DFT results

MACE-MPA-0 (machine-learned potential) run on ordered Mg0.4Cd0.2Zn0.4S (R3m, rhombohedral) finished: shear modulus (VRH average) = 21.62 GPa, E_VRH = 57.78 GPa, second-order elastic constant C11 = 94.15 GPa, second-order elastic constant C12 = 43.07 GPa, second-order elastic constant C13 = 37.30 GPa, second-order elastic constant C33 = 106.7 GPa
HSE06@PBE run on ordered W0.5Mo0.5S0.75Se1.25 (Pm, monoclinic), -1.2% isotropic strain within the (001) plane finished: theoretical band gap Eg = 1.22 eV
PET-MAD-S 1.6 (machine-learned potential) run on β-Sn3N4 (P6_3/m, hexagonal) finished: bulk elastic modulus = 117 GPa [lab value: Sn3N4 (Fd-3m): bulk modulus 158 GPa (powder, high-pressure X-ray diffraction in argon)]
DFT-PBEsol run on NbTiSiGe (Pmmm, orthorhombic), ε_[001] = +2%, uniaxial finished: lattice parameter along the a axis = 3.535 Å, b = 4.577 Å, c lattice constant = 7.685 Å, density ρ = 6.450 g/cm³, mean NN distance = 2.592 Å, d_min(Ge–first shell) = 2.568 Å
DFT-PBEsol run on LiMg14BiO16 (lithium magnesium bismuth oxide) (P4/mmm, tetragonal), +2% isotropic strain within the (001) plane finished: cell volume per atom = 10.2 A^3/atom
HSE06@PBE run on ordered In0.5Ga0.5N (P3m1, trigonal), uniaxially strained by +1.5% along [1-100], zero transverse strain finished: theoretical minimum direct band gap = 1.261 eV [lab value: In0.5Ga0.5N (alloy, wurtzite, P63mc): band gap 1.75 eV (film, 295 K, optical absorption)]
HSE06@PBE run on HgO (P3221), +0.75% uniaxial strain along [1-100] finished: theoretical band gap Eg = 2.19 eV [lab value: unstrained HgO (Pnma): band gap 1.9 eV (powder)]
HSE06@PBE run on Ga5AlN6 (gallium aluminum nitride) (P3m1, trigonal), +2.4% biaxial strain parallel to (0001), zero out-of-plane strain finished: theoretical minimum direct band gap = 3.107 eV
DFT (LDA) run on Zn5Sn intermetallic (R32, rhombohedral), under 5 GPa pressure finished: cell volume per atom = 15.3 A^3/atom
DFT-PBE run on CoCu3Al (P213) finished: lattice parameter along the a axis = 6.269 Å
DFT-PBE run on ordered Ga0.5Al0.5P0.75As0.25 (Amm2, orthorhombic), ε_[010] = -1.2%, uniaxial finished: theoretical minimum direct band gap = 1.342 eV
DFT (LDA) run on SrCaHf2O6 (P4/mmm) finished: enthalpy of formation = -3.71 eV/atom